Computed values

crystal	space group	theory	remark	result	measured
In3 Li3 Pt4 Sn1 Zr4	R3m, rhombohedral	r2SCAN+rVV10	-	calculated band gap 1.21 eV	-
Al3 Cu1 Sb2 Te2(001) surface	P-4m2, tetragonal	r²SCAN	may be polar	surface energy 0.88 J/m2	-
Ag1 Te3	I4/mmm, tetragonal	r²SCAN	-	volume 28.9 Å³/atom	Ag1 Te3 (R3m): volume = 28.44 Å³/atom (diffraction)
Sc8ZrN6	R-3	r2SCAN with the coupling to phonons	-	Sommerfeld coefficient γ in r2SCAN 14.82 mJ/(mol K²)	-